When rock-salt LiCl [Fm-3m] (on the r2SCAN structure) is calculated with LC-ωPBE, the computed smallest valence-to-conduction band separation at the same k-point is 13.23 eV. Measurements on it find a band gap of 9.4 eV.

We ran LAK on Hg₃AsS₄Cl [P6₃mc, No. 186] and found that its computed smallest valence-to-conduction band separation at the same k-point is 2.05 eV.